Calculated properties

When Rh2CuGe [P4/mmm] is calculated with PET-OMat-S (machine-learned potential), the arithmetic mean of the Voigt and Reuss shear moduli is 59.99 GPa, the polycrystalline Young's modulus (Hill) is 162.6 GPa, the elastic tensor component C11 is 299.1 GPa, the elastic tensor component C12 is 96.84 GPa, the elastic tensor component C13 is 163.1 GPa and the elastic tensor component C33 is 235.0 GPa. When rock-salt SrO [Fm-3m] (+1% uniaxial strain along [110]) is calculated with rigid-ion Morse (force field), the V/N is 17.1 Å^3/atom. Experimentally, unstrained SrO (Fm-3m) has a volume of 14.99 Å³/atom (diffraction). When TaVN2 [Pmma] is calculated with mBEEF (remark: doubtful: it includes the strain energy of another functional's geometry), the heat of formation is -0.96 eV/atom. We ran AM05 on WMoAl2 [Pm] (remark: doubtful) and found that its mean Fermi velocity ⟨v_F⟩ is 4.925 10⁵ m/s. We ran r2SCAN meta-GGA on NiAgCu2 [I-4m2] and found that its basal-plane ρλ is 8.929 10⁻¹⁶ Ω m² and its ρλ product along [001] is 8.021 10⁻¹⁶ Ω m². We ran SOGGA on In3AlP2Sb2 [Pmm2] and found that its transverse acoustic velocity v_T in polycrystalline form is 2.291 km/s and its Debye characteristic temperature from elastic data is 251.0 K. We ran DD-RSH-CAM on zinc orthotitanate [C2/m] and found that its calculated VBM–CBM gap is 5.17 eV. As measured, Zn2TiO4 (cubic inverse spinel, Fd-3m) has an optical gap of 3.56 eV (direct Tauc plot, phase assigned within multiphase powder, diffuse reflectance Tauc plot). When thortveitite-type indium disilicate is calculated with optB86b-vdW, the calculated E_g (direct) is 2.825 eV. When AgGaSn [Fmmm] is calculated with BEEF-vdW, the V/N is 23.0 Å^3/atom. When Na2MgSnBr6 [R3] is calculated with revM11, the calculated E_g (direct) is 8.581 eV. When Cs4Sr4AsPBi2 [I4mm] is calculated with r2SCAN+D3(BJ)+SOC, the mixing energy relative to Cs2Sr2AsBi and Cs2Sr2PBi in the P4mm structure is -0.132 meV atom⁻¹. When In2Ga3AlP2As4 [P1] is calculated with MACE-MPA-0 (machine-learned potential), the longitudinal wave speed c_L in a polycrystal is 4.749 km/s, the transverse acoustic velocity v_T in polycrystalline form is 2.546 km/s and the Debye characteristic temperature from elastic data is 291.3 K.